Calculated properties

[hybrid DFT (HSE06)] MnPdNiGa [#119], (100) surface, 7.6 Å film (remark: doubtful: it includes the strain energy of another functional's geometry): surface energy σ = 1.50 J/m^2
[DFT-LDA] Sc2Se3 [#11], (010) surface, 3.8 Å film: ionisation energy = 6.33 eV
[PET-OMat-S (machine-learned potential)] Cd2Hg2S2SeTe [Amm2]: bulk modulus B_0 = 43 GPa
[r2SCAN0] Rb2ZnAsH [#11], neutral missing H atom, 30-atom cell (remark: doubtful): calculated maximum gap around the Fermi energy = 1.699 eV
[DFT (PBEsol)] BaV2F6 [#162], (11-20) surface, 8.3 Å film (remark: not the ground state): ionisation energy = 2.87 eV
[DFT (r2SCAN)] ZrPd5Ga [#123]: cell parameter a = 4.022 Å, c = 6.984 Å
[hybrid DFT (HSE06)] Mg14YMn [#187], Mg-site Pb (next to 12 Mg), 1 in 42 (remark: doubtful: differences from other cells or methods may come from unequal k-meshes, smearings or other settings): total spin magnetic moment of the cell = 14.88 Bohr magnetons
[hybrid DFT (HSE06)] Ga5Al3Sb8 [Cm], neutral Sb vacancy (site 7 of 8), 48-atom cell, from the pure elements (remark: doubtful: it includes the strain energy of another functional's geometry): formation enthalpy = 3.72 eV
[MACE-MPA-0+D3(BJ) (machine-learned potential)] As2O3 [P21]: V/N = 17.1 A^3/atom; vs lab value: As2O3 (P21/c): volume = 15.41 Å³/atom (diffraction)
[r2SCAN+SOC] Ag2In2GaSn3 [#21]: N(E) within ~0.4 eV of E_F = 0.347 states/eV per atom
[AK13] Ag3AsS4 [Pmn21], Re substituting for As, 1 in 4: total spin magnetic moment of the cell = 2.002 Bohr magnetons, largest local spin magnetic moment μ_spin = 1.389 Bohr magnetons
[hybrid DFT (HSE06)] WCr3, (110) film, about 8 Å thick: N(E) within ~0.2 eV of E_F = 0.644 states/eV per atom